Calculated properties

* thoreaulite (Ta2SnO6), at 20 GPa: HSE06 hybrid DFT volume 11 Å³ per atom [experiment: Ta2SnO6 (Cc) at ambient pressure: volume = 12.85 Å³/atom (diffraction)]
* TaTiCoIn (P4mm): r2SCAN meta-GGA net magnetic moment 0.3 μB per atom
* K2Ti4O9 (C2/m), +2.4% uniaxial strain along [010]: DFT (PBEsol) mean electron effective mass 2.78 electron masses
* ScAuGa (P-62m): SevenNet-0 (machine-learned potential) formation energy -0.8 eV per atom
* Sr2Zn7Al (P-4m2): PBEsol+SOC density of states within about 0.2 eV of the Fermi level 0.491 states/eV per atom
* Se (R-3m): DFT-LDA volume 24 Å³ per atom [experiment: Se (P21/c): volume = 28.47 Å³/atom (173 K, diffraction)]
* Te2Se (P6_3mc), -1.5% uniaxial strain along [0001]: HSE06+D3 calculated band gap 0.8 eV
* TiNiSi-type TiPtGe, -2.25% biaxial strain in the (001) plane: r2SCAN meta-GGA volume 15 Å³ per atom
* FePtAl2 (P4/mmm): r2SCAN meta-GGA (remark: without LO-TO splitting) highest zone-center phonon frequency 462 cm⁻¹
* Sr4Al2Ge2AsP (Pm): r2SCAN meta-GGA median energy of the optical transitions 2.635 eV
* Na3In3Ga2N6 (P-6): WC density of states within about 0.4 eV of the Fermi level 0.476 states/eV per atom
* TbPtP (F-43m): BEEF-vdW volume 22 Å³ per atom